DFT results

* PbSe [Pm-3m]: GFN1-xTB (tight binding) atomic volume 23 Å³/atom; vs observed: PbSe (Fm-3m): volume = 28.45 Å³/atom (120 K, diffraction)
* InGa2SbBi2 [P3m1, trigonal], +1.5% biaxial strain in the (0001) plane, other dimensions held: r2SCAN meta-GGA mean nearest-neighbour distance 2.755 Å, minimum distance from Bi to its nearest neighbors 2.766 Å, longest Bi–neighbour distance in the first coordination sphere 2.938 Å
* Ga3Al3As5Sb [P3m1, trigonal]: optB88-vdW formation energy -0.4 eV per atom
* demicheleite-(I) (BiSI): PBE+D3(BJ) atomic volume 30 Å³/atom; vs observed: volume = 29.62 Å³/atom (diffraction)